A (001) film of NiGe (about 9 Å thick) was studied in PBE, where its electron work function equals 4.46 eV. The (111) surface of Fe3Ge (Pm-3m) (8.3 Å film) was studied in PBEsol, where its electron work function equals 4.79 eV. The (100) surface plane of tetragonal LaNi2Ge2 (I4/mmm) (film 4.2 angstroms in thickness) was studied in r²SCAN, where its electron work function equals 3.94 eV. The (010) surface of IrCu5Al4 (C2/m) (4.0 Å film) was studied in PBEsol, where its electron work function equals 4.55 eV. The (100) surface of TiPdSi2 (Pmn21) (3.9 Å film) was studied in LDA, where its electron work function equals 4.74 eV. An isolated sheet of monoclinic HfSnSe4 (P2/m) (1L) was studied in r²SCAN+D3(BJ), where its electron work function equals 6.14 eV. The (001) surface of TiAu2 (I4/mmm) (4.2 Å film) was studied in AM05, where its electron work function equals 4.78 eV. The (11-20) surface plane of trigonal TaSiC2 (P3m1) (film 4.8 angstroms in thickness) was studied in r²SCAN, where its electron work function equals 4.27 eV. Within WC, a film, in (110) orientation, of AuGaAl (around 11 Å in thickness) is found to have an electron work function of 4.62 eV. Within optB86b-vdW, the (110) surface plane of B2 nickel monoaluminide (Pm-3m) (film 12.1 angstroms in thickness) is found to have an electron work function of 4.91 eV. Measurements on it find a work function of 4.81 eV (CsCl structure (B2), (110) face, photoemission low-energy cutoff). Within PBEsol, the (110) surface plane of cubic lithium (Im-3m) (film 4.9 angstroms in thickness) is found to have an electron work function of 3.40 eV. In the lab, Li (bcc, Im-3m) shows a work function of 2.93 eV (298 K). The (001) surface plane of monoclinic Rh2Al9 (P2_1/c) (film 8.6 angstroms in thickness) was studied in LDA, where its electron work function equals 4.34 eV. A sheet of WTiTeSe3 was studied in PBE (remark: doubtful), where its electron work function equals 5.16 eV. The (001) surface of MoFe2B4 (Immm) (6.2 Å film) was studied in PBEsol, where its electron work function equals 4.66 eV. Within r²SCAN, the (10-10) surface of hcp Pd (P63/mmc) (9.6 Å film) is found to have an electron work function of 5.17 eV. Experimentally, Pd (Fm-3m) has a work function of 5.22 eV (polycrystal, photoelectric effect). The (010) surface plane of orthorhombic ordered Zr0.5Ti0.5Si (Pmc2_1) (film 5.1 angstroms in thickness) was studied in PW91, where its electron work function equals 3.95 eV. The (110) surface of CoNiAl2 (P4/mmm) (4.0 Å film) was studied in PBEsol, where its electron work function equals 4.80 eV. The (11-20) surface of MnFeNi (P3m1) (4.9 Å film) was studied in r²SCAN (remark: doubtful), where its electron work function equals 4.50 eV. Within r²SCAN+rVV10, the (111) surface of AuCu3-type YIn3 (Pm-3m) (10.5 Å film) is found to have an electron work function of 4.13 eV. The (11-20) surface plane of hexagonal ordered Hf0.5Zr0.5 (P-6m2) (film 8.0 angstroms in thickness) was studied in PBE, where its electron work function equals 3.12 eV. The (001) surface plane of monoclinic RuNi2Cu2 (C2/m) (film 12.2 angstroms in thickness) was studied in PBEsol, where its electron work function equals 4.57 eV. The (110) surface plane of tetragonal TiMoN (I4_1md) (film 5.9 angstroms in thickness) was studied in PBEsol, where its electron work function equals 3.59 eV. Within PBEsol, the (110) surface plane of orthorhombic VPtNi (Pmmm) (film 8.5 angstroms in thickness) is found to have an electron work function of 5.14 eV. Within PBEsol, the (100) surface plane of tetragonal SrAg2Si2 (I4/mmm) (film 8.6 angstroms in thickness) is found to have an electron work function of 3.62 eV. The (11-20) surface plane of hexagonal titanium (P6/mmm) (film 11.4 angstroms in thickness) was studied in PBE, where its electron work function equals 4.37 eV. As measured, Ti (P63/mmc) has a work function of 4.45 eV (photoelectric). Within PBE, a S_P center (site 2 of 5) in a sheet of Ge5SiAsP5 (6.67% S-doped) (remark: doubtful) is found to have an electron work function of 4.22 eV. Within PBE+D3(BJ), an isolated sheet of monoclinic HfZrTaSe6 (Cm) (1L) is found to have an electron work function of 4.93 eV. Within PBE, the (100) surface of W3Ge2Si4 (C2/m) (4.0 Å film) is found to have an electron work function of 4.51 eV. Within PBE, the (11-20) surface of CoFe (P-6m2) (3.7 Å film) (remark: not the ground state) is found to have an electron work function of 4.14 eV. Within PBE, the (11-20) surface plane of rhombohedral TiNbCN (R3m) (film 7.7 angstroms in thickness) is found to have an electron work function of 3.51 eV. Within PBEsol, the (110) surface plane of tetragonal TiTaRu2 (P4/mmm) (film 8.7 angstroms in thickness) is found to have an electron work function of 4.66 eV. Within LDA, the (110) surface plane of orthorhombic TiVGe2Si2 (F222) (film 8.2 angstroms in thickness) is found to have an electron work function of 4.29 eV.